Computed values

We ran HSE06 on scandium orthoaluminate (space group P6$_{3}$/mmc) and found that its calculated direct gap E$_{g}$,dir is 4.955 eV.
We ran PBEsol on SnSi$_{2}$O$_{6}$ (space group C222) (-2.4% biaxial strain parallel to (001)) and found that its calculated direct gap E$_{g}$,dir is 3.189 eV.
We ran sX-LDA on BaSrHgPb (space group F$\bar{4}$3m) (remark: doubtful: the gap is so narrow that the bands may be crossed or inverted) and found that its calculated direct gap E$_{g}$,dir is 0.500 eV.
We ran B1WC on NaNbS$_{2}$ (space group P$\bar{6}$m2) (-2% biaxial strain parallel to (0001)) and found that its calculated direct gap E$_{g}$,dir is 2.318 eV.
We ran HSE06 on InGaS$_{3}$ (space group P6$_{1}$) (3 GPa) and found that its calculated direct gap E$_{g}$,dir is 3.383 eV. As measured, InGaS3 (P61) at ambient pressure has a band gap of 2.73 eV (imaging spectroscopic ellipsometry).
We ran r²SCAN0 on chalcopyrite silver aluminum diselenide (uniaxial [110] strain of -0.8%) and found that its calculated direct gap E$_{g}$,dir is 3.290 eV and its median optical transition energy is 7.595 eV. Measurements on unstrained AgAlSe2 (I-42d) find a band gap of 2.55 eV.
When Al$_{3}$In$_{3}$P$_{2}$As$_{3}$Sb (space group Pmm2) is calculated with LDA, the calculated direct gap E$_{g}$,dir is 0.366 eV.
When SnGe$_{2}$SiSe$_{8}$ (space group P$\bar{4}$) (+1% biaxial strain parallel to (100)) is calculated with mTASK, the calculated direct gap E$_{g}$,dir is 2.939 eV.